DFT results

Nb3RuCN2 (I4mm); SevenNet-0 (machine-learned potential) (remark: without LO-TO splitting); ω<sub>max</sub>(Γ): 475 cm-1
ordered Sn<sub>0.5</sub>Si<sub>0.5</sub>O<sub>2</sub> (P-6m2, No. 187); SevenNet-l3i5+D3(BJ) (machine-learned potential) (remark: without LO-TO splitting); ω<sub>max</sub>(Γ): 1170 cm-1
rock salt hafnium carbide (Fm-3m, No. 225); DFT (PBE) (remark: without LO-TO splitting); ω<sub>max</sub>(Γ): 427 cm-1
BiSbTe<sub>3</sub>, two-dimensional (2D) nanosheet, under an in-plane biaxial strain of +2%; DFT-LDA (remark: without LO-TO splitting); ω<sub>max</sub>(Γ): 167 cm-1
Pd<sub>3</sub>Pt<sub>3</sub>Fe<sub>2</sub> (P-4m2, No. 115); PET-OMat-S (machine-learned potential) (remark: without LO-TO splitting); ω<sub>max</sub>(Γ): 202 cm-1
RuZrPb<sub>2</sub>O<sub>6</sub> (Pmm2, No. 25); SevenNet-0 (machine-learned potential) (remark: without LO-TO splitting); ω<sub>max</sub>(Γ): 601 cm-1
HgCdMgS<sub>3</sub> (P3m1, No. 156); PET-MAD-S 1.6 (machine-learned potential) (remark: without LO-TO splitting); ω<sub>max</sub>(Γ): 358 cm-1
CuAu-ordered GaAlN2 (P-4m2); DFT (PBEsol) (remark: without LO-TO splitting); ω<sub>max</sub>(Γ): 687 cm-1
In<sub>2</sub>Si<sub>2</sub>O<sub>7</sub> (indium disilicate) (C2/m, No. 12); PET-OMat-S+D3(BJ) (machine-learned potential) (remark: without LO-TO splitting); ω<sub>max</sub>(Γ): 1129 cm-1; vs expt.: highest zone-centre phonon 1175 cm⁻¹ (infrared spectroscopy)
AgO<sub>4</sub>I (I-42m, No. 121), (001) biaxial strain, ε = +1%; vdW-DF (remark: without LO-TO splitting); ω<sub>max</sub>(Γ): 649 cm-1
AlCl3 (aluminum chloride) (C2/m), -2.25% biaxial strain in the (001) plane; PBE+D3(BJ) (remark: without LO-TO splitting); ω<sub>max</sub>(Γ): 458 cm-1
hcp Ru (P63/mmc), -1% biaxial strain in the (0001) plane; DFT-LDA (remark: without LO-TO splitting); ω<sub>max</sub>(Γ): 275 cm-1
TaK<sub>2</sub>F<sub>4</sub>Cl<sub>2</sub> (P4/mmm, No. 123); DFT-LDA (remark: doubtful: it relaxed to a cell whose proportions differ from the given one's by over 8%; without LO-TO splitting); ω<sub>max</sub>(Γ): 605 cm-1
Ga<sub>3</sub>In<sub>3</sub>P<sub>4</sub>As<sub>2</sub> (Cm, No. 8); PET-OMAD-S (machine-learned potential) (remark: without LO-TO splitting); ω<sub>max</sub>(Γ): 349 cm-1
MoSeTe (P-3m1, No. 164), (0001) biaxial strain, ε = -2.4%; PBE+D3(BJ) (remark: without LO-TO splitting); ω<sub>max</sub>(Γ): 328 cm-1
MoTe<sub>2</sub> (molybdenum ditelluride), two-dimensional (2D) nanosheet; Stillinger-Weber (force field) (remark: without LO-TO splitting); ω<sub>max</sub>(Γ): 331 cm-1
Sn<sub>8</sub>AuCo (C222, No. 21); DFT (PBE) (remark: without LO-TO splitting); ω<sub>max</sub>(Γ): 177 cm-1
CuAgY<sub>2</sub>Cl<sub>8</sub> (P-4, No. 81); SevenNet-l3i5 (machine-learned potential) (remark: without LO-TO splitting); ω<sub>max</sub>(Γ): 299 cm-1
Al<sub>2</sub>CuNi (P4/mmm, No. 123); PET-OMAD-S (machine-learned potential) (remark: without LO-TO splitting); ω<sub>max</sub>(Γ): 350 cm-1
TiFeLaPbO<sub>6</sub> (F-43m, No. 216); MACE-MPA-0 (machine-learned potential) (remark: without LO-TO splitting); ω<sub>max</sub>(Γ): 574 cm-1
cubic CsPbBr3 (Pm-3m), -1.6% uniaxial strain along [111]; SevenNet-l3i5 (machine-learned potential) (remark: without LO-TO splitting); ω<sub>max</sub>(Γ): 76 cm-1
rock salt chromium monocarbide; DFT-LDA (remark: without LO-TO splitting); ω<sub>max</sub>(Γ): 491 cm-1
CoNiAl4 (R-3m); PET-OMat-S (machine-learned potential) (remark: without LO-TO splitting); ω<sub>max</sub>(Γ): 310 cm-1
S (sulfur) (P3<sub>1</sub>21, No. 152), (11-20) biaxial strain, ε = +1.6%; PET-OMat-S+D3(BJ) (machine-learned potential) (remark: without LO-TO splitting); ω<sub>max</sub>(Γ): 452 cm-1; vs expt.: unstrained S (orthorhombic (rhombic), Fddd): highest zone-centre phonon 477 cm⁻¹ (100 K, Raman-active Ag internal mode, Raman scattering)
VWCP (R3m); PET-OMAD-S (machine-learned potential) (remark: without LO-TO splitting); ω<sub>max</sub>(Γ): 712 cm-1
Zr2TiMoSi8 (P2); MACE-MPA-0 (machine-learned potential) (remark: without LO-TO splitting); ω<sub>max</sub>(Γ): 351 cm-1
FeCoB2 (P21/m); MACE-MPA-0 (machine-learned potential) (remark: without LO-TO splitting); ω<sub>max</sub>(Γ): 702 cm-1
1T-SnSe2 (P-3m1), +1.5% uniaxial strain along [11-20], other dimensions held; MACE-MPA-0+D3(BJ) (machine-learned potential) (remark: without LO-TO splitting); ω<sub>max</sub>(Γ): 210 cm-1
SnPbTe<sub>2</sub> (P4/mmm, No. 123), under uniaxial strain of +1.5% in the [100] direction; DFT (PBEsol) (remark: without LO-TO splitting); ω<sub>max</sub>(Γ): 87 cm-1; vs expt.: unstrained Pb0.5Sn0.5Te (alloy, cubic rocksalt, Fm-3m): highest zone-centre phonon 41.13 cm⁻¹ (300 K, inelastic neutron scattering)
P<sub>3</sub>Sb (Pm, No. 6); PET-OMAD-S (machine-learned potential) (remark: without LO-TO splitting); ω<sub>max</sub>(Γ): 385 cm-1
ordered Cd<sub>0.5</sub>Hg<sub>0.5</sub>Se (P3m1, No. 156), under uniaxial strain of -0.75% in the [1-100] direction; DFT (PBE) (remark: without LO-TO splitting); ω<sub>max</sub>(Γ): 169 cm-1
AlGaO<sub>3</sub> (R3c, No. 161); revPBE+D3 (remark: without LO-TO splitting); ω<sub>max</sub>(Γ): 713 cm-1